α-chromium oxyhydroxide (space group R3m, #160); HSE06+D3; theoretical lowest direct bandgap 4.93 eV; ρ_calc 4.17 g cm⁻³; vs lab value: CrO(OH) (bracewellite, Pnma): density = 4.286 g/cm³ (X-ray density)
KBiOF2 (space group P4/nmm); r²SCAN; frequency of the highest optical mode at q = 0 neglecting LO–TO splitting 576 cm-1; wavenumber of the most intense Raman band in the 120–400 cm⁻¹ region 148 cm-1; Raman scattering efficiency of the strongest peak in the 120–400 cm⁻¹ range 63.5 10⁻⁹ per cm and steradian; combined scattering efficiency of all Raman peaks from 120 to 400 cm⁻¹ (longitudinal optical phonons omitted) 185.6 10⁻⁹ per cm and steradian; peak area of the strongest Raman mode in the 120–400 cm⁻¹ region normalized to the area of the entire spectrum 32 %
beryllium oxide (space group F-43m, #216), carriers: holes; a thermal average over PBEsol's bands (fitted to HSE06's, with spin-orbit coupling); hole conductivity effective mass (HSE06 bands) 1.628 m_e
L21 LuAu2In; phonons alone in r2SCAN, at 300 K; electron MFP at room temperature from r²SCAN 6.8 nm
C1 N2 Nb2 Ti1 (space group P-3m1, #164); r²SCAN; ρ_calc 7.20 g cm⁻³; energy above the convex hull of competing phases 69 meV atom⁻¹; E_coh per atom 7.03 eV atom⁻¹; DOS(E_F) 0.41 per eV per atom
Al2 Ca1 Cu2 (space group I4/mmm, #139); phonons alone in r2SCAN, at 300 K; electron MFP at room temperature from r²SCAN 11.6 nm
osmium dioxide (space group P42/mnm, #136); phonons alone in PBEsol, at 300 K; electron λ_mfp(300 K) 6.8 nm
F4 Mg1 Na2 (space group Pbam, #55); r²SCAN; high-frequency dielectric constant 1.86
F6 Pb1 Sn1 (space group P1, #1), non-spin-polarized; r²SCAN; atomic volume 14 Å³ per atom
cesium arsenate (space group R3m, #160); HSE; theoretical bandgap 5.1 eV
SrPbBrCl3 (space group Pmn21); r2SCAN+rVV10; net spin moment 0.0 μB/atom
ZrOSe (space group Pnma); r2SCAN+rVV10; atomic volume 18 Å³ per atom
Ba1 Cd3 In2 (space group P6/mmm, #191), wavelength: 633, thickness: 10; GGA-PBE; CIELAB chroma 1; integrated solar absorptance A_sol of an optically flat surface 26 %; luminous transmittance in daylight (10 nm film) 24 %; width of the photon-energy interval showing hyperbolic behaviour 0.00 eV; difference in %R between polarizations (λ = 633 nm) 17 points
strontium hydride iodide (space group P4/nmm, #129); r²SCAN; net spin moment 0.0 μB/atom
Ca(N3)2 (space group Fddd); r2SCAN, of the electrons alone, at long wavelengths; n 1.734; birefringence magnitude 0.388
La1 Mg1 Pd1 (space group P-62m, #189); GGA-PBEsol; ρ_el-ph (T = 300 K, lowest-resistivity direction) 43.87 μΩ cm; resistivity anisotropy ρ_max/ρ_min 1.59; phonon-limited electrical resistivity at 77 K from the Ziman formula 11.98 μΩ cm; temperature coefficient of the phonon-limited resistivity at room temperature 0.35 % per K; τ_Drude(300 K) 9.3 fs; PBEsol plasma energy 3.00 eV
Be1 Zr2 (space group I4/mcm, #140); r²SCAN; atomic volume 18 Å³ per atom
CsNbMoN4 (space group P63), temperature: 300; Boltzmann equation in PET-OMAD, on a structure that the potential relaxed and DFT didn't; off-diagonal share of the lattice thermal conductivity at room temperature in an MLIP-based BTE calculation 25 %; four-phonon scattering fraction for heat-carrying phonons at room temperature (BTE, MLIP) 24 %; phonon mean free path at which the normalized cumulative κ_L reaches 0.5 (BTE with an MLFF, T = 300 K) 2.4 nm
ThSi2-type yttrium disilicide (space group I41/amd, #141); isotropic Eliashberg theory in PBEsol; T_c (isotropic Migdal–Eliashberg) 4.7 K
zinc blende boron phosphide (space group F-43m, #216); G0W0 from r2SCAN; smallest vertical quasi-particle gap at the G₀W₀ level with an r²SCAN reference 4.52 eV; difference between the direct and fundamental band gaps (G0W0 from r2SCAN) 2.37 eV; vs lab value: BP (F-43m): smallest direct gap = 4.25 eV (film, photo- and electroreflectance)
CsPd2Bi2 (space group I4/mmm); a learned potential, on a structure that the potential relaxed and DFT didn't; equilibrium volume V_0 from ML force field relaxation only (no DFT relaxation) 29.19 Å³ per atom; ΔE_f with both energy and relaxation from an ML potential instead of DFT -0.300 eV atom⁻¹; ΔE_MLIP vs. competing phases (MLIP-relaxed, not DFT-relaxed) 84 meV atom⁻¹
In1 N5 Si2 Ti2 (space group R-3m, #166); r2SCAN+rVV10; ρ_calc 4.64 g cm⁻³; E_coh per atom 5.94 eV atom⁻¹; DOS(E_F) 0.19 per eV per atom
tetragonal CsPb2Br5; DD-r2SCANH with spin-orbit coupling; theoretical bandgap 4.1 eV; vs lab value: optical gap = 3.54 eV (tetragonal layered, powder, solid-state electronic absorption)
Ag1 Al1 S1 Se1 (space group P3m1, #156); r²SCAN; ΔH_f -0.7 eV atom⁻¹